DFT results

Crystal & Space group & Case & Functional & Remark & V/N [Å^3/atom] & measured \\
\hline
Nb3Au2 & I4/mmm & - & SOGGA & - & 17.0 & volume 17.34 Å³/atom (diffraction) \\
Cs2RbKCd4Sb4 & C2/m & at 4 GPa & r2SCAN & - & 33.0 & - \\
ScCu2Zn & Fm-3m & - & PBEsol & - & 14.2 & - \\
V$_{5}$Ge$_{3}$ & No. 193 & uniaxially strained by +2% along [1$\bar{1}$00] & r2SCAN & doubtful & 14.3 & unstrained V5Ge3 (P63/mcm): volume 14.23 Å³/atom (diffraction) \\
RhVTi & No. 13 & pressurized to 5 GPa & r2SCAN & - & 14.0 & - \\
Zr$_{2}$Er$_{2}$O$_{7}$ & No. 12 & - & SevenNet-0+D3(BJ) (machine-learned potential) & - & 16.1 & - \\
Pb$_{3}$Cl$_{2}$Br$_{4}$ & No. 164 & - & rVV10 & - & 33.7 & - \\
GaCoRuZr & No. 216 & - & MACE-MPA-0 (machine-learned potential) & - & 14.8 & - \\
Mg3BeN2O & P4/mmm & - & r2SCAN & - & 10.2 & - \\
W$_{2}$ZrNbC$_{4}$ & No. 2 & - & r2SCAN & - & 11.1 & - \\
In$_{2}$KTlO$_{2}$ & No. 8 & - & MACE-MPA-0 (machine-learned potential) & - & 23.8 & - \\
Ga4P3Bi & I-42m & - & HSE06 & - & 22.7 & - \\